DFT results

With rSCAN, we obtain for silicon on the phosphorus site (site 3 of 3) in Ga₄Al₂P₃As₃ (P3m1, no. 156) (1 in every 9 substituted) a computed largest Eg near the Fermi energy of 1.262 eV and a computed energy of the lowest unoccupied state relative to the highest occupied state of 0.000 eV. With HSE06@PBE, we obtain for a neutral antimony vacancy in antimony sulfobromide (SbSBr) (Pnma, no. 62) (calculated in a cell of 24 atoms) a computed largest Eg near the Fermi energy of 1.109 eV, a computed energy of the lowest unoccupied state relative to the highest occupied state of 0.604 eV, a total spin magnetic moment of the cell of 1 Bohr magnetons and a maximum site-projected spin moment of 0.135 Bohr magnetons. Measurements on undoped SbSBr (Pnma) find an optical gap of 2.2 eV (approximate, light absorption). With DFT-PBE, we obtain for a neutral tin vacancy in rutile stannic oxide (P4₂/mnm, no. 136) (calculated in a cell of 24 atoms) a computed largest Eg near the Fermi energy of 0.869 eV and a computed energy of the lowest unoccupied state relative to the highest occupied state of 0.000 eV. Measurements on undoped SnO2 (P42/mnm) find a band gap of 3.6 eV (0 K). With WC, we obtain for paratellurite (tellurium dioxide) a computed largest Eg near the Fermi energy of 2.733 eV and a computed energy of the lowest unoccupied state relative to the highest occupied state of 2.733 eV. In the lab, it shows an optical gap of 3.75 eV (α). With DFT-PBEsol, we obtain for gallium on the silicon site (site 3 of 3) in barium disilicide (BaSi₂) (Pnma, no. 62) (1 in every 16 substituted) a computed largest Eg near the Fermi energy of 0.394 eV and a computed energy of the lowest unoccupied state relative to the highest occupied state of 0.000 eV. Measurements on undoped BaSi2 (Pnma) find a band gap of 1.24 eV (diffuse reflectance). With DFT-PBE, we obtain for a neutral Ge-on-Si antisite (next to 1 Ge and 3 Si) in SiGe (P3m1) (24-atom cell) a computed largest Eg near the Fermi energy of 0.458 eV and a computed energy of the lowest unoccupied state relative to the highest occupied state of 0.458 eV. When Si0.5Ge0.5 (alloy, amorphous) is measured, the optical gap is 1.43 eV (film, hydrogenated a-Si,Ge:H, about 50 at.% Ge, magnetron sputtered, Tauc plot). Calculations on a neutral lead vacancy (site 5 of 5) in Pb₅CdS₅Te (P1, no. 1) (calculated in a cell of 24 atoms) with DFT (r2SCAN) yield a computed largest Eg near the Fermi energy of 1.006 eV and a computed energy of the lowest unoccupied state relative to the highest occupied state of 1.006 eV. Calculations on a neutral Sc vacancy (site 3 of 3) in Sc5GaN6 (P-3m1) (48-atom cell) with DFT (r2SCAN) (remark: doubtful: the moment doesn't fit the electron count, so bands are partly filled on this k-mesh) yield a computed largest Eg near the Fermi energy of 0.906 eV and a computed energy of the lowest unoccupied state relative to the highest occupied state of 0.000 eV. With HSE06@PBE, we obtain for Zn2SSe (P3m1) a computed largest Eg near the Fermi energy of 2.517 eV and a computed energy of the lowest unoccupied state relative to the highest occupied state of 2.517 eV. Calculations on indium on the silicon site (next to 2 Ge and 2 Si) in Si₂GeSn (Pmm2, no. 25) (1 in every 16 substituted) with mBJ yield a computed largest Eg near the Fermi energy of 0.660 eV and a computed energy of the lowest unoccupied state relative to the highest occupied state of 0.000 eV. Calculations on PbCdS₂ (R3̄m, no. 166) with DFT-PBE yield a computed largest Eg near the Fermi energy of 0.786 eV and a computed energy of the lowest unoccupied state relative to the highest occupied state of 0.786 eV. Calculations on Al₄P₃As (Pm, no. 6) with PBE0@PBE yield a computed largest Eg near the Fermi energy of 3.083 eV and a computed energy of the lowest unoccupied state relative to the highest occupied state of 3.083 eV.